{"formula": "Ga8Te7Se5", "sg": "P1", "xc": "r2SCAN, static, by perturbation theory", "static powder d_eff [pm/V]": 70.37, "maximum static SHG coefficient for parallel polarizations [pm/V]": 133.81}
{"formula": "BN (boron nitride)", "sg": "F-43m", "xc": "QSGW with the vertex", "vertex-corrected QSGW band gap [eV]": 6.95, "vertex-corrected QSGW direct band gap [eV]": 11.96, "observed": "band gap = 6.4 eV (cubic); BN (hexagonal (h-BN), P63/mmc): smallest direct gap = 6.4 eV (film, 300 K, photocurrent spectroscopy)"}
{"formula": "Hf3OS5", "sg": "Cm", "xc": "r2SCAN+rVV10", "net spin moment [μ_B/atom]": 0.00}
{"formula": "V2O5 (vanadia)", "sg": "Ama2", "xc": "GW (G0W0 from r2SCAN)", "computed E_gap [eV]": 2.92, "observed": "V2O5 (Pmmn): band gap = 2.06 eV (powder, diffuse reflectance)"}
{"formula": "TaHf2Sc7N10", "sg": "P2/m", "xc": "r2SCAN", "cell volume per atom [Å3/atom]": 11.2}
{"formula": "Ga2GeO5", "sg": "Pbcm", "xc": "r2SCAN", "net spin moment [μ_B/atom]": 0.00}
{"formula": "AlHfSc", "sg": "P63/mmc", "xc": "r2SCAN", "computed E_gap [eV]": 0.00}
{"formula": "Ga6CdAs4Se4", "sg": "P-42m", "case": "(103) slab", "xc": "r2SCAN+rVV10", "surface energy σ [J/m²]": 0.76}
{"formula": "Ge3SiO8", "sg": "Cmmm", "xc": "G0W0 from r2SCAN (with r2SCAN's spin-orbit coupling added)", "computed E_g^dir (G0W0+SOC) [eV]": 5.38, "computed minimum direct gap minus fundamental gap from G0W0 with spin-orbit coupling [eV]": 0.00}
{"formula": "ZnCu2GeTe3S", "sg": "Cm", "xc": "r2SCAN+rVV10", "net spin moment [μ_B/atom]": 0.00}
{"formula": "ZrHf2N4", "sg": "R-3m", "case": "temperature: 300", "xc": "r2SCAN", "lattice contribution to the thermal conductivity at 300 K, maximized over direction (Boltzmann equation, r2SCAN functional) [W m-1 K-1]": 7.33, "isotopically pure average lattice thermal conductivity at 300 K (r2SCAN, BTE) [W m-1 K-1]": 6.73, "Γ_4ph/Γ_total of heat-carrying phonons at 300 K (r2SCAN, BTE) [%]": 12.5, "Λ_50 at 300 K (phonon BTE, r2SCAN) [nm]": 19.9, "a-axis lattice thermal conductivity at 300 K (r2SCAN, phonon BTE) [W m-1 K-1]": 7.33, "κ_lat,b (300 K, BTE, r2SCAN) [W m-1 K-1]": 7.33}
{"formula": "MnGe3O8", "sg": "Cmmm", "case": "temperature: 300, mass of: Mn, mass: 28.0", "xc": "Boltzmann equation in r2SCAN, with Mn's mass set to 28", "remark": "without scattering by spins", "Tr(κ_ph)/3 at T = 300 K from the phonon Boltzmann equation at the r2SCAN level, with one atomic species assigned a different mass [W m-1 K-1]": 36.30, "largest eigenvalue of κ_lat (r2SCAN, phonon BTE, T = 300 K, one element's mass altered) [W m-1 K-1]": 44.13, "κ_lat along the lowest-conductivity axis (T = 300 K, BTE, r²SCAN, mass of one atomic species changed) [W m-1 K-1]": 30.74, "ratio of κ_ph along the most conductive direction to that along the least conductive at 300 K with one element assigned a different mass (Boltzmann transport, r²SCAN meta-GGA)": 1.44, "κ_lat (avg., isotopically pure, 300 K, r2SCAN-BTE, mass of one element modified) [W m-1 K-1]": 37.94, "κ_ph,a (300 K, r2SCAN BTE, modified mass for one atomic species) [W m-1 K-1]": 34.02}
{"formula": "Ga2Zn5Cu5Ni3", "sg": "P4mm", "xc": "r2SCAN", "density ρ [g cm⁻³]": 8.53, "cohesive energy (E_coh) [eV atom⁻¹]": 3.26, "electronic density of states at the Fermi level N(E_F) [per eV per atom]": 0.386}
{"formula": "IrRhMgS4", "sg": "Imma", "case": "temperature: 300", "xc": "Boltzmann equation in PET-MAD, on a structure that the potential relaxed and DFT didn't", "proportion of lattice thermal conductivity due to interband phonon tunnelling at 300 K (Boltzmann transport, machine-learned interatomic potential) [%]": 0.60, "four-phonon scattering fraction for heat-carrying phonons at 300 K (BTE, MLIP) [%]": 2.3, "phonon MFP at 50% of cumulative κ_L at 300 K from the Boltzmann transport equation with an MLIP [nm]": 168.8, "lattice thermal conductivity along the a axis at 300 K from the Boltzmann transport equation with a machine learning interatomic potential [W m-1 K-1]": 20.60, "κ_L along b at 300 K (BTE, MLIP) [W m-1 K-1]": 18.44, "c-axis phonon thermal conductivity κ_ph at T = 300 K (Boltzmann transport equation, MLFF) [W m-1 K-1]": 18.74}
{"formula": "Be3Ru", "sg": "I4/mmm", "case": "(112) slab", "xc": "r2SCAN", "surface energy σ [J/m²]": 2.32}
{"formula": "AlAs3Te6", "sg": "Pm", "xc": "HSEsol", "computed E_gap [eV]": 0.48}